Computed values

At the GGA-PBEsol level, defect chalcopyrite zinc indium telluride shows an atomic volume of 32.8 Å3/atom. At the MACE-MPA-0 (machine-learned potential) level, Sc5MnAl2C2 in I4/mmm shows an atomic volume of 17.0 Å3/atom. According to r²SCAN, In5GaAsSb5 in Cm has an atomic volume of 33.0 Å3/atom. At the GGA-PBE level, Au (gold) in R-3m shows an atomic volume of 18.0 Å3/atom. When Au (Fm-3m) is measured, the volume is 16.88 Å³/atom (293 K, diffraction). According to r²SCAN, lonsdaleite germanium has an atomic volume of 22.8 Å3/atom. In experiments on Ge (Fd-3m), the volume is 22.64 Å³/atom (298 K, diffraction). According to GGA-PBE, TaAsO5 in P4/nmm has an atomic volume of 13.3 Å3/atom. At the WC level, GaAlAsP in P3m1 shows an atomic volume of 21.7 Å3/atom. At the GGA-PBEsol level, cubic europium difluoride shows an atomic volume of 15.8 Å3/atom. Measurements on EuF2 (Fm-3m) find a volume of 16.23 Å³/atom (diffraction). At the GGA-PBEsol level, ThSb in Fm-3m shows an atomic volume of 31.2 Å3/atom. Experiment gives it a volume of 31.52 Å³/atom (diffraction). According to GGA-PBEsol, CoPtGeSi in P2_1 has an atomic volume of 13.7 Å3/atom. At the PET-OMat-S+D3(BJ) (machine-learned potential) level, Ga2AlAsSb2 in Imm2 shows an atomic volume of 26.8 Å3/atom. At the PET-MAD-S 1.6+D3(BJ) (machine-learned potential) level, YGa2AlN4 in Pm shows an atomic volume of 12.5 Å3/atom. According to LDA, MoSTe in P-3m1 has an atomic volume of 20.2 Å3/atom. According to GFN1-xTB (tight binding), ordered InP0.25As0.75 in Amm2 has an atomic volume of 27.7 Å3/atom. At the MEAM (force field) level, MgAl2 in P-3m1 shows an atomic volume of 18.7 Å3/atom. According to LDA, WSnS4 in Pmma (remark: doubtful: it relaxed to a cell whose proportions differ from the given one's by over 8%) has an atomic volume of 19.0 Å3/atom.